First-principles data

Within rVV10, Bi2Te3-type In2Te3 (R-3m) is found to have an average volume per atom of 32.2 Å^3/atom. In the lab, In2Te3 (F-43m) shows a volume of 35.18 Å³/atom (diffraction). Within GGA-PBEsol, Ca2PtGaN (P4/mmm) is found to have a N(E) within ~0.2 eV of EF of 0.654 states/eV per atom, a GH of 34.95 GPa, a modulus of elasticity (Hill average) of 90.94 GPa, an elastic stiffness c11 of 117.2 GPa, an elastic stiffness c12 of 9.17 GPa and an elastic stiffness c13 of 77.86 GPa.